Simulation summary

Crystal  Space group  System  measured  Theory  Result
tetragonal Pd2AuHg  I4/mmm, tetragonal  -  -  r2SCAN meta-GGA  density 15.06 g/cm³; cohesive energy 3.23 eV/atom; states at Fermi level 0.226 per eV per atom
hexagonal Ti3InH  P6_3/mmc, hexagonal  -  -  DFT (PBEsol)  density 6.10 g/cm³; states at Fermi level 0.91 per eV per atom
trigonal Cu2SeS  P3m1, trigonal  -  -  DFT (PBEsol)  logarithmic mean energy of the phonons that couple 9.4 meV; London penetration depth without defects 50 nm; coherence length without defects 253 nm; spread of the superconducting gap over the Fermi surface 43 %; product of λ and the phonons' mean square energy 165 meV²
NbS2Br2  P-1  -  -  r²SCAN+D4, averaged at 300 K  mean hole mass 3.11 mₑ
rhombohedral KScSe2  R-3m, rhombohedral  window: 50 130  -  r2SCAN meta-GGA  strongest infrared line between 50 and 130 cm⁻¹ 109 cm⁻¹; strength of the strongest infrared line between 50 and 130 cm⁻¹ 7 km/mol per formula unit; strength per volume of all the infrared lines between 50 and 130 cm⁻¹ 0.07 km/mol per Å³; share of the strongest infrared line between 50 and 130 cm⁻¹ in the strength of all 0.0 %; highest vibration at Γ, without the longitudinal shift 279 cm⁻¹
orthorhombic ZrGe  Cmcm, orthorhombic  -  -  r2SCAN meta-GGA  energy of formation -0.87 eV per atom
tetragonal Li5H3(OH)2  I4/mmm, tetragonal  -  -  r²SCAN+D4  energy of formation -1.04 eV per atom
tetragonal BiAsO4  I4_1/a, tetragonal  -  volume = 12.58 Å³/atom (diffraction)  HSE06 hybrid DFT  volume 12.6 Å³ per atom
tetragonal AcAuBi2  P4/nmm, tetragonal  -  -  r²SCAN+rVV10  volume 29.5 Å³ per atom
rhombohedral Na2Pb2O3  R3c, rhombohedral  -  -  HSE06 hybrid DFT  computed least direct gap 3.33 eV
PbBi12O20 sillenite  -  -  -  r2SCAN meta-GGA  hole mass in the heaviest direction 1.31 mₑ; holes' distance to the next band at their edge 0.00 eV; electrons' least distance to the next band, among the states near their edge 0.52 eV; holes' least distance to the next band, among the states near their edge 0.00 eV; distance from the electrons' edge to the other spin's 0.00 eV; distance from the holes' edge to the other spin's 0.00 eV
hexagonal Zr4InC2S  P-6m2, hexagonal  -  -  phonons alone in r²SCAN, at 300 K  mean free path of electrons at 300 K in r2SCAN 16.6 nm
ScZrTcPt  F-43m  -  -  r2SCAN meta-GGA  volume 17.5 Å³ per atom
Ir2ZnAl  P4/mmm  -  -  r2SCAN meta-GGA  density 14.72 g/cm³; energy above competing phases 12 meV/atom; cohesive energy 5.48 eV/atom; states at Fermi level 0.24 per eV per atom
orthorhombic ReFeB  Pnma, orthorhombic  -  -  r2SCAN meta-GGA  largest atomic moment 2.35 μB; magnetisation 0.00 T; size of the spin polarisation at Fermi level 0.0 %; lead of parallel spins over the best other order -12.2 meV per magnetic atom
tetragonal ZnAu2SiSe4  I-4, tetragonal  -  -  r²SCAN+rVV10  mean electron mass 0.07 electron masses